Simulation summary

At the GGA-PBE level, cubic perovskite HfCaO3 [Pm-3m] (at 4 GPa) shows a V/N of 14 A^3/atom.
According to HSE06@PBE, Ga2TeSe [P-3m1] has a theoretical band gap of 1.0 eV. Experiment gives GaTe0.5Se0.5 (alloy, monoclinic, C2/m) a band gap of 1.8 eV (nanostructure, photoluminescence).
According to GGA-PBEsol, calcite-type GaBO3 [R-3c] has a V/N of 9 A^3/atom. In the lab, it shows a volume of 8.53 Å³/atom (100 K, diffraction).
According to LDA, BiF3 [Fm-3m] (remark: doubtful: it includes the strain energy of another functional's geometry) has a relative total energy (Pnma phase taken as zero) of 184.9 meV per atom.
At the GGA-PBE level, monoclinic HfO2 [P21/c] (+0.8% uniaxial strain along [010]) shows a unit-cell parameter a of 5.145 Å, a unit cell dimension b of 5.253 Å, a cell length c of 5.334 Å, a density ρ of 9.834 g/cm^3, a mean nearest-neighbour distance of 2.092 Å and a shortest Hf–neighbor distance in the first coordination shell of 2.058 Å. Experiment gives HfO2 (P21/c) a = 5.117, b = 5.175, c = 5.291 Å (on the paper's own axes). Experiment gives unstrained HfO2 (monoclinic, baddeleyite type, P21/c) a density of 10.108 g/cm³ (298 K, X-ray density).
At the LDA level, Sn2Ge3C3 [Pm] (remark: doubtful: it relaxed to a cell whose proportions differ from the given one's by over 8%) shows an E_f of 0.8 eV atom⁻¹.
At the r²SCAN level, K3ClI2 [P-3m1] (+1.2% biaxial strain in the (11-20) plane) shows a V/N of 40 A^3/atom.
According to MACE-MPA-0 (machine-learned potential), ZrHf3O8 [Amm2] (+3% uniaxial strain along [001]) has an E_strained − E_unstrained of 7.374 meV per atom and a σ (uniaxial, tension positive) of 6.539 GPa.
According to r²SCAN, orthorhombic RuZrP (-1% uniaxial strain along [001]) has a V/N of 15 A^3/atom.
According to optB86b-vdW, SnAs [Fm-3m] (on the lattice of SnSb) has a C44 of 21.32 GPa, a Poisson's ratio (Hill) of 0.141, a polycrystalline longitudinal sound velocity of 3.095 km/s, a transverse sound velocity vt of the polycrystalline aggregate of 2.000 km/s and a Debye temperature derived from elastic moduli of 212.4 K.
At the SevenNet-l3i5 (machine-learned potential) level, SnFeRu2 [Fm-3m] (remark: without LO-TO splitting) shows an ω_max(Γ) of 214 cm-1.
At the PBE0@PBE level, Zn2CdSe3 [P3m1] (+1.5% uniaxial strain along [11-20], other dimensions held) shows a theoretical band gap of 2.4 eV.
At the r²SCAN level, PbMgSSe [P3m1] shows a V/N of 30 A^3/atom.
According to rev-vdW-DF2, γ-GaSe [R3m] (-1.2% biaxial strain in the (0001) plane) (remark: without LO-TO splitting) has an ω_max(Γ) of 301 cm-1. In the lab, unstrained GaSe (γ, R3m) shows a highest zone-centre phonon of 307.4 cm⁻¹ (single crystal, 298 K, A1 mode, Raman scattering).
According to GW (G0W0 from PBEsol), NbCsO3 [R3m] has a theoretical min. direct gap of 5.577 eV.
According to GGA-PBEsol, CaCuSe2 [P4/mmm] has a density of states N(E) averaged over approximately EF ± 0.2 eV of 0.316 states/eV per atom, a Fermi velocity averaged over the Fermi surface of 6.734 10⁵ m/s, a shear modulus (VRH average) of 16.62 GPa, a polycrystalline Young's modulus (Hill) of 45.21 GPa, a C11 of 135.0 GPa and a C12 of 59.52 GPa.
At the PBE+U level, CoCuCdF6 [P-31c] shows a largest single-site spin moment (m_max) of 2.810 Bohr magnetons.
According to GGA-PBE, PbCdF4 [P4/mmm] has a V/N of 16 A^3/atom.
According to GGA-PBE, Al8NiCuMo2 [P4/mmm] has a V/N of 18 A^3/atom.
At the r²SCAN level, a nanosheet of NbInS3 (+1.5% biaxial strain in its plane) (remark: doubtful) shows a density of states N(E) averaged over approximately EF ± 0.2 eV of 0.359 states/eV per atom.
At the Stillinger-Weber (force field) level, Zn2SeTe [P3m1] (+3% shear strain between [11-20] and [1-100]) shows an E_strained − E_unstrained of 2.488 meV per atom and a shear stress of 1.016 GPa.
At the GGA-PBEsol level, MgTe3 [P-421m] (-1% biaxial strain in the (001) plane) (remark: without LO-TO splitting) shows an ω_max(Γ) of 244 cm-1.
According to GGA-PBEsol, AlNa2BC2 [P-6m2] has an E_f of 0.4 eV atom⁻¹.
At the GGA-PBE level, CuCdO2 [R3m] (+0.5% uniaxial strain along [0001]) (remark: doubtful) shows an average transverse strain of -0.287 %.